DFT results

| compound | symmetry | theory | result | experiment |
|---|---|---|---|---|
| zircon-type lutetium vanadate | I4_1/amd | PET-OMAD-S (machine-learned potential) | volume per atom 12.9 Å³/atom | volume = 12.80 Å³/atom (298 K, diffraction) |
| rutile tin(IV) oxide | - | GGA-PBEsol | single-crystal elastic constant C13 144.1 GPa; single-crystal elastic constant C33 405.9 GPa; single-crystal elastic constant C44 89.62 GPa; VRH Poisson's ratio 0.301 | C13 = 155.5 GPa (cassiterite (rutile structure), 298 K), C33 = 449.6 GPa (single crystal), C44 = 103.1 GPa (single crystal, 300 K), Poisson's ratio = 0.29 (298 K) |
| Zn2TeS | P-4m2 | GGA-PBEsol | volume per atom 23.4 Å³/atom | - |
| 9R elemental lithium | R-3m | r2SCAN+D4 | electronic DOS in a window of about ±0.2 eV centered on the Fermi energy 0.457 states/eV per atom; average Fermi velocity 8.531 10⁵ m/s | - |